Computed values

At the PET-OMAD-S (machine-learned potential) level, cubic SrF2 shows a volume of 15.9 Å³/atom. Experiment gives SrF2 (Fm-3m) a volume of 16.26 Å³/atom (diffraction).
At the MACE-MPA-0 (machine-learned potential) level, NiGa2 [P-3m1, #164] shows a formation energy of -0.17 eV/atom.
According to MACE-MPA-0 (machine-learned potential), wurtzite ZnO [P63mc] (+0.75% uniaxial strain along [0001]) (remark: without LO-TO splitting) has a highest zone-center phonon of 503 cm-1. Experimentally, unstrained ZnO (P63mc) has a highest zone-centre phonon of 551.7 cm⁻¹ (single crystal, 10 K, inelastic neutron scattering).
According to PBEsol, AlBPSb [P3m1] has a volume of 19.3 Å³/atom.
At the PBEsol level, B3N2P [I-4m2, #119] (biaxially strained by +1% in the (100) plane) shows a bulk modulus of 256 GPa.
At the EAM (force field) level, AlCu [P6_3/mmc, #194] (remark: doubtful: it relaxed to a cell whose proportions differ from the given one's by over 8%) shows a volume of 14.4 Å³/atom. Experiment gives AlCu (C2/m) a volume of 14.03 Å³/atom (diffraction).
According to LDA, CuAu-ordered InGaP2 has a volume of 22.0 Å³/atom.
At the PBEsol level, alpha-Ta2C [P-3m1, #164] shows a volume of 13.6 Å³/atom. In the lab, Ta2C (P-3m1) shows a volume of 13.77 Å³/atom (293 K, diffraction).
At the PBEsol level, HgAl2S4 [I-4] shows a lattice constant a of 5.508 Å, a lattice constant c of 10.21 Å, a density of 4.104 g/cm³ and a mean distance to the nearest neighbour of 2.304 Å. When it is measured, a = 5.488, c = 10.26 Å and the density is 4.08 g/cm³ (tetragonal, chalcopyrite type).
At the PBEsol on HSE06 bands + spin-orbit coupling level, ScInN2 [P3m1, #156] (biaxially strained by +1.2% in the (0001) plane) shows an electron mobility at 300 K (mean over directions) of 546.7 cm²/(V s), an electron mobility at 300 K (in the strained plane, on average) of 678.2 cm²/(V s) and an electron mobility at 300 K (normal to the strained plane) of 283.8 cm²/(V s).
According to PBEsol, NiSi2 [Fm-3m] (-0.75% uniaxial strain along [001]) has a density of states within about 0.2 eV of the Fermi level of 0.294 states/eV per atom, a mean Fermi velocity of 6.582 10⁵ m/s, a Drude plasma energy (mean over directions) of 5.515 eV, a Drude plasma energy (in the basal plane) of 5.551 eV, a Drude plasma energy (along c) of 5.443 eV and a resistivity times mean free path, ρλ (mean over directions) of 12.98 10⁻¹⁶ Ω m². Experiment gives unstrained NiSi2 (Fm-3m) a plasma energy of 4.6 eV (Drude fit to optical constants). Experiment gives unstrained NiSi2 (Fm-3m) a plasma energy of 4.6 eV.
At the PBEsol level, LiCd [Fd-3m, #227] (with the lattice vectors of LiAl) shows a density of states within about 0.2 eV of the Fermi level of 0.293 states/eV per atom and a mean Fermi velocity of 11.08 10⁵ m/s.
At the HSE06 level, NiAs-type MgS [P63/mmc] shows a computed band gap of 4.48 eV.
According to HSE06@PBE, rock-salt SrTe (biaxially strained by +2.4% in the (111) plane) has a computed band gap of 2.30 eV. Experiment gives unstrained SrTe (Fm-3m) a smallest direct gap of 3.6 eV (optical spectroscopy).
At the PET-OMAD-S (machine-learned potential) level, In3P2Sb [I-4m2, #119] (remark: without LO-TO splitting) shows a highest zone-center phonon of 298 cm-1. As measured, In3P2Sb (alloy, F-43m) has a highest zone-centre phonon of 295 cm⁻¹ (film, room-temperature Raman scattering).
At the PBEsol level, Sr2CuO3 [Immm, #71] (with the lattice vectors of Sr2PdO3) shows a density of states within about 0.2 eV of the Fermi level of 0.120 states/eV per atom.
At the PBEsol level, Mg4SiGe [P4/mmm, #123] shows a computed band gap of 0.00 eV.
According to PBEsol, BaHgO2 [R-3m, #166] (biaxially strained by -0.5% in the (0001) plane) has an elastic constant C33 of 145.4 GPa, an elastic constant C44 of 5.05 GPa, an energy relative to the unstrained cell of 0.303 meV/atom, a mean in-plane stress, positive in tension of -0.331 GPa, a Poisson's ratio (Hill average) of 0.397 and a longitudinal speed of sound in a polycrystal of 3.232 km/s.
According to r2SCAN, cristobalite-type BAsO4 [I-4, #82] has an electron effective mass of 0.65 m_e.
According to r2SCAN+D3(BJ), rock-salt NaF [Fm-3m] (-1% uniaxial strain along [111]) has a volume of 11.9 Å³/atom. When unstrained NaF (Fm-3m) is measured, the volume is 12.44 Å³/atom (303 K, diffraction).
At the PET-OMAD-S (machine-learned potential) level, cubic BAs [F-43m] (+2.25% biaxial strain in the (001) plane) shows a volume of 14.0 Å³/atom. In experiments on unstrained BAs (F-43m), the volume is 13.63 Å³/atom (diffraction).
At the PBEsol level, A-type La2O3 (remark: without LO-TO splitting) shows a highest zone-center phonon of 439 cm-1. Measurements on La2O3 (P-3m1) find a highest zone-centre phonon of 408 cm⁻¹ (single crystal, Raman spectroscopy).
At the PBEsol level, L10 AuCu [P4/mmm, #123] (biaxially strained by +1% in the (001) plane) shows a volume of 14.3 Å³/atom. In experiments on unstrained AuCu (P4/mmm), the volume is 14.39 Å³/atom (diffraction).
At the r2SCAN level, A15 V3Sb (remark: doubtful) shows a density of states within about 0.2 eV of the Fermi level of 0.489 states/eV per atom.
At the r2SCAN level, B2NAs [P-4m2] (-2% biaxial strain in the (001) plane) shows a lattice constant a of 2.931 Å, a lattice constant c of 4.317 Å, a density of 4.949 g/cm³, a mean distance to the nearest neighbour of 1.762 Å, a shortest distance from As to its first shell of neighbours of 1.966 Å and a longest distance from As to its first shell of neighbours of 1.966 Å.
According to PBEsol, TiVC2 [P4/mmm, #123] has a volume of 9.3 Å³/atom.
According to PBEsol, TiWAlC [P-6m2, #187] has a volume of 13.2 Å³/atom.
According to PET-OMAD-S (machine-learned potential), double perovskite Cs2AgInBr6 (with the lattice vectors of Cs2AgBiBr6) has a bulk modulus of 19 GPa.
At the PBE level, hcp Cd shows a lowest optical phonon at the zone centre (negative if imaginary) of 33.71 cm⁻¹.
According to GW (G0W0@PBE), cubic SrCl2 (uniaxially strained by -1.5% along [111]) has a computed smallest direct gap of 8.040 eV. When unstrained SrCl2 (Fm-3m) is measured, the band gap is 7.5 eV (Cl K and L2).
According to GFN1-xTB (tight binding), TiSe [P-6m2, #187] has a volume of 18.3 Å³/atom. Measurements on TiSe (P63/mmc) find a volume of 17.06 Å³/atom (diffraction).
According to PBEsol, In2AlP3 [P-3m1, #164] has a volume of 18.8 Å³/atom.